First-principles data

| compound | symmetry | case | lab value | functional | remark | result |
|---|---|---|---|---|---|---|
| Fe-Pt-Pd-Ni compound Fe<sub>3</sub>Pt<sub>2</sub>PdNi<sub>6</sub> | No. 25 | - | - | r2SCAN | doubtful: it includes the strain energy of another functional's geometry | energy of formation -0.18 eV/atom |
| NaCdF<sub>3</sub> (sodium cadmium fluoride) | No. 221 | - | - | PBEsol | - | calculated band gap 2.47 eV |
| bcc Li | - | - | a = 3.509 Å (bcc, 293 K), density = 0.54 g/cm³ (295 K) | PBEsol | - | lattice constant a 3.427 Å; density 0.573 g/cm³; mean distance to the nearest neighbour 2.968 Å; shortest distance from Li to another atom 2.968 Å |
| A15 IrTi<sub>3</sub> | - | - | - | r2SCAN-L | doubtful: the cells may differ in a second way, such as a distortion that only some of them made, so their differences needn't come from the stated change | density of states within about 0.2 eV of the Fermi level 1.369 states/eV per atom |
| C<sub>2</sub>Cl<sub>16</sub>Si<sub>6</sub> | No. 2 | under 4.5 GPa | - | HSE06+D3 | doubtful | hole mass (harmonic mean over directions) 2.309 m_e |
| Fe-Co-Al compound Fe<sub>7</sub>Co<sub>2</sub>Al<sub>3</sub> | No. 71 | 67% unlike-species pairs, Immm ordering | - | v2-sregTM | - | density of states within about 0.4 eV of the Fermi level 0.838 states/eV per atom; spin polarisation near the Fermi level -48.35 %; largest spin moment on one atom 2.413 μB |
| Fe-Ni-Pt compound Fe<sub>2</sub>NiPt | No. 123 | - | - | EAM (force field) | - | shear modulus (Hill average) 41.86 GPa; Young's modulus (Hill average) 116.2 GPa; elastic constant C11 184.0 GPa; elastic constant C12 168.5 GPa; elastic constant C13 161.1 GPa; elastic constant C33 212.9 GPa |
| GaAlN2 | Pca21 | - | - | LDA | - | mean electron mass 0.26 m_e |
| ZnHg<sub>5</sub>S<sub>2</sub>Te<sub>4</sub> | No. 156 | - | - | Stillinger-Weber (force field) | without LO-TO splitting | top optical phonon 388 cm-1 |
| W4Fe | I4/m | on the lattice of Cr4Fe | - | PBEsol | - | net moment 0.17 μB/atom |
| Zn3InGaSe6 | R3 | - | - | r2SCAN | - | density 5.202 g/cm³; mean distance to the nearest neighbour 2.434 Å; lattice constant a 6.938 Å; lattice constant c 19.63 Å; mean distance from the Ga site to its 4 nearest neighbours 2.429 Å |
| Ga<sub>2</sub>Si<sub>2</sub>O<sub>7</sub> | No. 12 | uniaxial strain ε = -2.4% along [001] | - | PET-OMat-S (machine-learned potential) | - | volume 10.7 Å³/atom |
| Au-In-Sn compound AuInSn<sub>4</sub> | No. 119 | in the AuAgSn<sub>4</sub> lattice | - | BEEF-vdW | - | calculated band gap 0.00 eV |
| Pt<sub>5</sub>NiAs (platinum nickel arsenide) | No. 123 | - | - | PBEsol | - | net moment 0.00 μB/atom |
| C20H18 | C2 | - | - | HLE16 | - | hole mass (harmonic mean over directions) 5.087 m_e |
| FePd<sub>6</sub>Sb (iron palladium antimonide) | No. 123 | - | - | LDA | - | density of states within about 0.2 eV of the Fermi level 0.760 states/eV per atom; spin polarisation near the Fermi level -45.99 %; largest spin moment on one atom 3.215 μB |
| Pt-Ag compound Pt<sub>2</sub>Ag | No. 139 | - | - | PET-OMat-S (machine-learned potential) | - | bulk modulus 176 GPa |
| CaAuP (calcium gold phosphide) | No. 119 | - | CaAuP (P63/mmc): volume = 20.47 Å³/atom (diffraction) | r2SCAN | - | volume 21.3 Å³/atom |
| Mg4SiGe3N8 | P-4 | - | - | PET-OMAD-S (machine-learned potential) | - | energy of formation -0.83 eV/atom |
| Ag-Pt-Cu-Al compound AgPtCuAl<sub>5</sub> | No. 99 | uniaxial strain ε = +0.75% along [001] | - | EAM (force field) | doubtful: it relaxed to a cell whose proportions differ from the given one's by over 8% | energy relative to the unstrained cell 0.144 meV/atom; uniaxial stress, positive in tension 0.391 GPa |
| ZrMn6GaPb5 | P-6m2 | on the lattice of ZrMn6GaGe5 | - | r2SCAN | - | density of states within about 0.4 eV of the Fermi level 0.352 states/eV per atom; spin polarisation near the Fermi level 8.33 %; largest spin moment on one atom 2.232 μB |
| ordered Ga<sub>0.625</sub>Al<sub>0.375</sub>Te<sub>0.375</sub>Se<sub>0.625</sub> | No. 156 | - | - | MVS | - | mean electron mass 0.63 m_e |
| Ag<sub>2</sub>O (silver oxide) | No. 136 | - | Ag2O (Pn-3m): volume = 17.50 Å³/atom (diffraction) | r2SCAN | - | volume 15.8 Å³/atom |
| Ag-Cu-Al compound AgCu<sub>2</sub>Al<sub>5</sub> | No. 8 | - | - | PBEsol | - | density of states within about 0.2 eV of the Fermi level 0.289 states/eV per atom |